Simulation summary

DFT (PBEsol) run on RuPtGeSi (space group P4mm, tetragonal) (remark: doubtful: it includes the strain energy of another functional's geometry) finished: heat of formation = -0.34 eV atom⁻¹
DFT-LDA run on MgAg₂ (space group Immm, orthorhombic), -0.75% [001] uniaxial strain finished: computed band gap = 0.00 eV
PET-OMat-S (machine-learned potential) run on HfZrMoN3 (space group P-3m1) finished: min. optical phonon freq. at Γ (imag. as negative) = 72.93 cm-1
DFT (PBEsol) run on Sr₃CoIrO₆ (space group R3̄c, rhombohedral) finished: net spin moment = 0.36 μ_B/atom
DFT (PBE) run on Sc₂FeRh₅B₂ (space group P4/mbm, tetragonal) finished: cell volume per atom = 13.3 A^3/atom; vs experimental value: volume = 13.13 Å³/atom (diffraction)
optB88-vdW run on PbZrTe3 (space group R3m) finished: cell volume per atom = 34.5 A^3/atom
PBE+D3(BJ) run on AlB₇N₈ (space group P6̄m2, hexagonal), at p = 3 GPa finished: computed band gap = 1.95 eV
DFT (PBE) run on ordered Ga₀.₅Al₀.₅BN₂ (space group Cm, monoclinic), Cm chemical order, 46% hetero-pairs (remark: doubtful: it includes the strain energy of another functional's geometry) finished: relative energy vs. the Cm ordering with 54% heteroatomic pairs = 53.59 meV per atom
DFT (PBEsol) run on delafossite LuAgO₂ (space group R3̄m, rhombohedral), uniaxial [112̄0] strain of +1.5%, laterally clamped finished: min. optical phonon freq. at Γ (imag. as negative) = 78.30 cm-1, average electronic part of the relative permittivity = 5.329, static refractive index n(0) averaged over directions = 2.308
PBE+U run on Rb6Cr2O7 (space group P21/c) finished: cell volume per atom = 21.5 A^3/atom
GW (G0W0 from PBEsol) run on akimotoite (magnesium metasilicate) finished: computed lowest direct bandgap = 9.062 eV; vs experimental value: MgSiO3 (enstatite, Pbca): band gap = 8.8 eV (300 K, normal-incidence specular reflectance)
r2SCAN meta-GGA run on SnSe2, sheet, +2.4% uniaxial strain in its plane, at right angles to a shortest lattice vector finished: computed band gap = 0.96 eV
MACE-MPA-0 (machine-learned potential) run on ZnSiN2 (space group R3m) finished: cell volume per atom = 10.9 A^3/atom
DFT (PBE) run on SiCO4 (space group C2), at 7.5 GPa finished: cell volume per atom = 11.4 A^3/atom
DFT (PBEsol) run on In7N2P3As2 (space group Cm), -1% biaxial strain in the (010) plane finished: a = 13.14 Å, b = 4.048 Å, c-axis length = 11.82 Å, mass density = 5.698 g/cm^3, mean distance to the closest neighbouring atom = 2.376 Å, shortest center-to-vertex distance in the As coordination polyhedron = 2.575 Å
PBE+U run on Sr₄V₂AgO₉ (space group Fmm2, orthorhombic) finished: heat of formation = -2.66 eV atom⁻¹